Simulation summary

Calculations on Na2LiMnH6 (space group P-3m1) with MS-B86bl yield an average volume per atom of 11.7 Å³ per atom.
With rVV10, we obtain for Sn3Pb (space group I-42d) an average volume per atom of 30.9 Å³ per atom.
With PET-OMat-S (machine-learned potential), we obtain for NbV2P (space group Cmcm) an average volume per atom of 14.2 Å³ per atom.
Calculations on KLiSn4Cl10 (space group I422) (external pressure of 1.5 GPa) with DFT (r2SCAN) yield an average volume per atom of 25.0 Å³ per atom.
With DFT (PBEsol), we obtain for Hf2Ag2ZnF14 (space group C2/m) an average volume per atom of 14.2 Å³ per atom.
With MACE-MPA-0 (machine-learned potential), we obtain for CsRbLi2Te2 (space group P4mm) an average volume per atom of 34.7 Å³ per atom.
With DFT (PBEsol), we obtain for SrTaF7 (space group P2_1/m) an average volume per atom of 13.1 Å³ per atom.
With hybrid DFT (HSE06), we obtain for Ga2B2As3Sb (space group P3m1) (biaxial ε∥ = +2%, (10-10) plane) an average volume per atom of 19.7 Å³ per atom.
Calculations on TiCoNiZn (space group F-43m) with DFT (r2SCAN) yield an average volume per atom of 12.1 Å³ per atom.
With BLYP, we obtain for magnesium nitride (Mg3N2) (space group P-3m1) (biaxial ε∥ = +3%, (11-20) plane) an average volume per atom of 12.5 Å³ per atom.
Calculations on Hg4SSeTe2 (space group Fmm2) with Stillinger-Weber (force field) yield an average volume per atom of 30.0 Å³ per atom.
With DFT (r2SCAN), we obtain for Ni3AgCuGa3 (space group Pmm2) (biaxial ε∥ = -0.75%, (100) plane) an average volume per atom of 12.9 Å³ per atom.
With DFT (PBEsol), we obtain for gallium(III) sulfide (Ga2S3) (space group Cm) (+0.8% [001] uniaxial strain) an average volume per atom of 23.8 Å³ per atom. Measurements on unstrained Ga2S3 (Cc) find a volume of 21.34 Å³/atom (294 K, diffraction).
Calculations on Sc2PSe (space group Pmmn) (+1.5% biaxial strain in the (001) plane) with PET-OMat-S (machine-learned potential) yield an average volume per atom of 20.1 Å³ per atom.
With AM05, we obtain for Fe3SnGe (space group R-3m) (parallel spin alignment) an average volume per atom of 14.4 Å³ per atom.
Calculations on wurtzite lithium bromide with optB88-vdW yield an average volume per atom of 25.8 Å³ per atom. Experiment gives LiBr (Fm-3m) a volume of 20.81 Å³/atom (diffraction).
Calculations on Au2AlAsSe4 (space group I-4) with DFT (PBEsol) yield an average volume per atom of 25.3 Å³ per atom.
With DFT (r2SCAN), we obtain for NbSn2 (space group Fddd) (external pressure of 4 GPa) an average volume per atom of 21.7 Å³ per atom. Experimentally, NbSn2 (Fddd) at ambient pressure has a volume of 22.19 Å³/atom (diffraction).
Calculations on Ga4Al3Sb2As5 (space group R3m) with PET-OMAD-S (machine-learned potential) yield an average volume per atom of 24.5 Å³ per atom.
Calculations on InSeCl7 (space group P1) (external pressure of 2 GPa) with rev-vdW-DF2 yield an average volume per atom of 25.2 Å³ per atom.
Calculations on silver bifluoride (AgHF2) (space group P6_3/mmc) (biaxial ε∥ = +0.8%, (0001) plane) with hybrid DFT (HSE06) yield an average volume per atom of 14.8 Å³ per atom.
With MACE-MPA-0 (machine-learned potential), we obtain for PbHg2SeTe2 (space group I4/mmm) an average volume per atom of 30.1 Å³ per atom.
With hybrid DFT (HSE06), we obtain for Ru4NiAl5 (space group C2/m) an average volume per atom of 12.9 Å³ per atom.
With DFT (PBEsol), we obtain for Rb3CoH6 (space group Fm-3m) (-1.2% biaxial strain in the (111) plane) an average volume per atom of 14.7 Å³ per atom.
Calculations on NaBaCoH6 (space group F-43m) with r²SCAN-L yield an average volume per atom of 11.9 Å³ per atom.
Calculations on sulfur dioxide (SO2) (space group P2_1) with HSE06+D3 yield an average volume per atom of 19.6 Å³ per atom. In the lab, SO2 (Aea2) shows a volume of 18.45 Å³/atom (143 K, diffraction).
Calculations on Ni4SiGe (space group Pmn2_1) with hybrid DFT (HSE06) yield an average volume per atom of 11.1 Å³ per atom.
With DFT (PBEsol), we obtain for ScSiGeTaO8 (space group I-4m2) (biaxial ε∥ = +1.6%, (001) plane) an average volume per atom of 11.0 Å³ per atom.
With DFT (r2SCAN), we obtain for NiCuCl6 (space group R-3) an average volume per atom of 19.8 Å³ per atom.
With DFT (r2SCAN), we obtain for YZn2Ga (space group Cmcm) an average volume per atom of 18.2 Å³ per atom.
Calculations on Sc4Bi3Se (space group Cmmm) (external pressure of 3 GPa) with DFT (r2SCAN) yield an average volume per atom of 24.5 Å³ per atom.
Calculations on RbBrCl2 (space group R-3m) (+2% biaxial strain in the (0001) plane) with DFT (LDA) yield an average volume per atom of 28.1 Å³ per atom.